DFT results

| crystal | space group | case | method | remark | result | experimental value |
|---|---|---|---|---|---|---|
| RbHf₂Zr₂N₅ | R3̄m | - | r²SCAN+rVV10 | - | elastic shear modulus 104 GPa; E 262 GPa | - |
| Cu6Sn5 | C2/c | interstitial H | r2SCAN | - | binding energy of an extra hydrogen atom to the host lattice -0.80 eV; partial atomic volume of a single added H atom 6.7 Å^3; net spin moment change of the simulation cell after inserting one hydrogen atom 0.00 μB | - |
| Bi₂Sb₂S₃ | R3̄m | - | r²SCAN+rVV10 | - | elongation of the equilibrium crystal shape 1; particle flatness (Wulff model) 2.88; percentage of total facet area from the dominant form in the equilibrium morphology 58 %; average surface energy of the equilibrium crystal shape 0.34 J/m²; formation energy at a particle size of 5 nm -0.193 eV per atom | - |
| Li3TlF6 | P21/c | - | DD-RSH-CAM with spin-orbit coupling | - | computed energy gap 8.85 eV | - |
| BaSrInO₃Cl | P4/nmm | - | r²SCAN+rVV10 | - | donor level depth EC − ED (hydrogenic model) 30.51 meV; hydrogenic donor radius 14.5 angstrom; effective static dielectric constant seen by a point charge 16.3 | - |
| Hf₂Ni | I4/mcm | - | r2SCAN | - | elastic shear modulus 24 GPa; E 68 GPa | - |
| NdBeSiBN₄ (101̄2) | P31c | - | r2SCAN | may be polar | surface energy per unit area 1.87 J/m² | - |
| AgIn(CO₃)₂ | R3̄ | - | r²SCAN+rVV10 | - | magnetic moment per atom 0.00 μ_B/atom | - |
| Cu₁₆Zn₈InSn₇HTe₇Se₂₄ | Cm | - | HSEsol | - | heat of formation -0.44 eV per atom | - |
| PbCrO₄ | I4₁/amd | - | r2SCAN | - | volume per atom 15.6 Å³ per atom | PbCrO4 (P21/c): volume = 14.67 Å³/atom (diffraction) |
| OsSi2P4 | P21 | (101) surface | r2SCAN | may be polar | surface energy per unit area 1.27 J/m² | - |
| YMoN₂ | Pnma | - | r2SCAN | - | heat of formation -1.31 eV per atom | - |
| Ti₄PdZn | P4/mmm | - | r²SCAN+rVV10 | - | crystal density 6.35 g/cm³; E_hull (compound itself excluded from the hull) -5 meV/atom; cohesive energy Ec 4.62 eV per atom; DOS at the Fermi level 0.70 per eV per atom | - |
| BaNb₈O₁₄ | Pbam | - | HSE06 | - | computed energy gap 0.90 eV | - |
| BaBeO₂ | R3̄c | - | r2SCAN | - | crystal density 4.86 g/cm³; cohesive energy Ec 5.77 eV per atom | - |
| Na2LaNiGa2Al19O35 | P-1 | - | r2SCAN | - | heat of formation -3.07 eV per atom | - |
| Ta₃₂Se₅S₈ | Imm2 | - | r²SCAN+rVV10 | - | elongation of the equilibrium crystal shape 1.19; particle flatness (Wulff model) 2.5; percentage of total facet area from the dominant form in the equilibrium morphology 61 %; average surface energy of the equilibrium crystal shape 1.29 J/m²; formation energy at a particle size of 5 nm -0.304 eV per atom; sphericity Ψ of the equilibrium particle shape 0.77 | - |
| MoRe₃Al₂ | P4mm | - | r2SCAN | - | rms Fermi velocity 5.07 10⁵ m/s; Drude plasma frequency for E ∥ a 4.71 eV; ħω_p,b 4.71 eV; ωp,c 2.94 eV | - |
| Cs₄NiPtAs₄ (0 1 0) | Amm2 | - | the study of adsorption in HSE06+D4 (starting from r²SCAN's structures) | - | CO adsorption energy (HSE06+D4) -0.71 eV | - |
| Li₆MgTe₄ | P4̄m2 | - | r2SCAN | - | elastic shear modulus 18 GPa; E 45 GPa | - |
| W2ReSi | P4/nmm | - | r2SCAN | - | elastic shear modulus 167 GPa; E 423 GPa | - |
| Ni₆RuPt₅ | Pmmm | - | r2SCAN | - | heat of formation -0.08 eV per atom | - |
| In₂TiO₂ | C2/m | - | r2SCAN | - | B0 42 GPa | - |
| ScSbO₄ | I4₁/a | - | r²SCAN+rVV10 | - | B0 201 GPa | - |